## trigonal Cl6NaRb2Rh [P-3m1, trigonal]
PET-OMat-S (machine-learned potential) results
remark: without LO-TO splitting
highest zone-center phonon frequency: 299 cm-1

## monoclinic BGaInP3 [Cm, monoclinic]
r2SCAN results
formation energy: -0.3 eV/atom

## rhombohedral Mg2NiO6Pd [R3, rhombohedral]
r2SCAN results
remark: doubtful: two programs disagree under PBEsol
hole mass (harmonic mean over directions): 4.073 m_e

## tetragonal Cu8Ti [I4/mmm, tetragonal], platinum replacing copper (next to 10 Cu and 2 Ti), on 1 of 24 sublattice sites
LDA results
density of states within about 0.4 eV of the Fermi level: 0.613 states/eV per atom

## MgTa2S4 [Imm2], neutral S-on-Mg antisite, 35-atom cell, from the pure elements
r²SCAN+D3(BJ) results
formation energy: 2.3 eV

## trigonal Nb2Ta6Ti [P-3m1, trigonal], (11-20) surface plane, d_slab = 6.9 Å
HSEsol results
density of states within about 0.2 eV of the Fermi level: 0.953 states/eV per atom

## tetragonal MnAl (manganese aluminum) [P4/mmm, tetragonal], (101) surface plane, d_slab = 6.4 Å
PBEsol results
mean distance to the nearest neighbour: 2.560 Å
distance between the film's outermost nuclei: 4.487 Å
shortest distance between two atoms: 2.539 Å

## chalcopyrite silver indium telluride, lutetium replacing silver, on 1 of 8 sublattice sites
vdW-DF2 results
substitution energy: -1.2 eV

## monoclinic C6TaV5 [C2/m, monoclinic]
HSE06 results
density of states within about 0.4 eV of the Fermi level: 0.403 states/eV per atom

## ZnIn2Se4, sheet
r²SCAN+D3(BJ) results
remark: doubtful
work function: 6.5 eV

## D019 Ir3Mo
LAK results
density of states within about 0.4 eV of the Fermi level: 0.587 states/eV per atom

## orthorhombic Cu4In4S3Se5 [Imm2, orthorhombic]
r2SCAN results
density: 5.372 g/cm³
mean distance to the nearest neighbour: 2.390 Å
lattice constant a: 8.081 Å
lattice constant b: 8.112 Å
lattice constant c: 11.36 Å
mean distance from S to its 4 nearest neighbours: 2.408 Å

## orthorhombic CrInMn2N [Cmmm, orthorhombic], neutral manganese antisite on the nitrogen site, 30-site supercell
PBEsol results
remark: doubtful
density of states within about 0.4 eV of the Fermi level: 0.912 states/eV per atom
spin polarisation near the Fermi level: 3.62 %
net spin moment of the cell: 1.352 μB
largest spin moment on one atom: 1.752 μB

## Ba2SrAl2As4 [C2/m], (010) surface, 6.2 Å film
HSE12s results
ionization energy: 3.3 eV

## rhombohedral Hf2N4TiV [R-3m, rhombohedral], (11-20) surface plane, d_slab = 4.6 Å
PBEsol results
mean distance to the nearest neighbour: 2.073 Å
distance between the film's outermost nuclei: 3.038 Å
shortest distance between two atoms: 1.972 Å

## monoclinic AsP [P21/m, monoclinic], two-dimensional (2D) nanosheet, 2-layer-thick film
optB86b-vdW results
calculated band gap: 1.0 eV
measured: bulk AsP (alloy, Cmce): band gap = 0.23 eV (FTIR absorption)